{"compound": "In4Bi3N", "space_group": "P-43m", "method": "DFT-LDA", "volume [Å³ per atom]": 29.7}
{"compound": "Ca3CdF8", "space_group": "Pm-3m", "method": "HSE06 hybrid DFT", "volume [Å³ per atom]": 13.6}
{"compound": "LaY2Rh3C6", "space_group": "C2", "method": "HSE12+SOC", "density of states within about 0.4 eV of the Fermi level [states/eV per atom]": 0.076, "energy of mixing from YRhC2 and LaRhC2 in the Amm2 structure [meV/atom]": 15.60}
{"compound": "TaVC2", "space_group": "Pmmn", "method": "DFT-LDA", "density of states within about 0.2 eV of the Fermi level [states/eV per atom]": 0.470}
{"compound": "ordered Mg0.75Hg0.25O", "space_group": "C2/m", "method": "HSE06 hybrid DFT", "computed band gap [eV]": 2.34}
{"compound": "AlNi", "space_group": "R-3m", "method": "DFT (PBEsol)", "remark": "without LO-TO splitting", "highest zone-center phonon [cm⁻¹]": 355}
{"compound": "YScZr", "space_group": "I4mm", "method": "optB88-vdW", "formation energy [eV per atom]": 0.06}
{"compound": "ZrTiSnS6", "space_group": "P3m1", "system": "uniaxial strain ∥ [11-20]: -2%", "method": "PET-OMAD-S+D3(BJ) (machine-learned potential)", "energy relative to the unstrained cell [meV/atom]": 3.178, "uniaxial stress, positive in tension [GPa]": -2.655}
{"compound": "BaCuAs2", "space_group": "R-3m", "method": "HSE06 hybrid DFT", "density of states within about 0.2 eV of the Fermi level [states/eV per atom]": 0.466}
{"compound": "cubic perovskite barium metasilicate", "method": "DFT-LDA", "shear modulus (Hill average) [GPa]": 147.3, "Young's modulus (Hill average) [GPa]": 360.5, "elastic constant C11 [GPa]": 317.2, "elastic constant C12 [GPa]": 167.6, "elastic constant C44 [GPa]": 231.3}
{"compound": "AuCoPd2As2", "space_group": "P-4m2", "method": "HISS", "remark": "doubtful", "volume [Å³ per atom]": 16.4}
{"compound": "SiO2 (silicon(IV) oxide)", "space_group": "Cc", "system": "(010) biaxial strain, ε = -0.8%", "method": "DFT (PBEsol)", "energy relative to the unstrained cell [meV/atom]": 0.430, "mean in-plane stress, positive in tension [GPa]": -0.556}
{"compound": "Au2AgIn", "space_group": "C2/m", "method": "SevenNet-0 (machine-learned potential)", "lowest optical phonon at the zone centre (negative if imaginary) [cm⁻¹]": 54.00}
{"compound": "ScAgTe2", "space_group": "P-421m", "method": "AM05", "lowest optical phonon at the zone centre (negative if imaginary) [cm⁻¹]": 46.16}
{"compound": "AgInS2 (silver indium disulfide)", "space_group": "Pmn21", "method": "HSE06 hybrid DFT", "volume [Å³ per atom]": 25.3, "experiment": "AgInS2 (R-3m): volume 19.76 Å³/atom (diffraction)"}
{"compound": "Al2NP", "space_group": "Pmn21", "system": "+3% biaxial strain parallel to (001), zero out-of-plane strain", "method": "DFT-LDA", "remark": "doubtful: the gap is so narrow that the bands may be crossed or inverted", "computed smallest direct gap [eV]": 0.086}
{"compound": "V2Mn3Si", "space_group": "R-3m", "method": "WC", "remark": "doubtful", "computed band gap [eV]": 0.00}
{"compound": "211 MAX phase Ta2AlC", "system": "(10-10) biaxial strain, ε = +2.4%", "method": "r2SCAN meta-GGA", "remark": "without LO-TO splitting", "highest zone-center phonon [cm⁻¹]": 674}
{"compound": "MgZn2SSe2", "space_group": "I-4m2", "method": "DFT (PBEsol)", "formation energy [eV per atom]": -0.87}
{"compound": "antiperovskite Ni3ZnC", "system": "(001) biaxial strain, ε = +0.8%", "method": "DFT (PBEsol)", "density of states within about 0.2 eV of the Fermi level [states/eV per atom]": 0.950, "energy relative to the unstrained cell [meV/atom]": 1.793, "mean in-plane stress, positive in tension [GPa]": 3.400}
{"compound": "Ge3Si2C3", "space_group": "Fmm2", "method": "r2SCAN meta-GGA", "volume [Å³ per atom]": 13.4}
{"compound": "Sc2Al3N5", "space_group": "Imm2", "method": "PET-OMat-S (machine-learned potential)", "remark": "without LO-TO splitting", "highest zone-center phonon [cm⁻¹]": 740}
{"compound": "ordered Cd0.25Zn0.75Se0.75Te0.25", "space_group": "R3m", "method": "HSE06 hybrid DFT", "remark": "without LO-TO splitting", "highest zone-center phonon [cm⁻¹]": 195}
{"compound": "ordered Sn0.375Ge0.625", "space_group": "Cm", "system": "(001) biaxial strain, ε = +1%", "method": "MACE-MPA-0 (machine-learned potential)", "remark": "without LO-TO splitting", "highest zone-center phonon [cm⁻¹]": 222}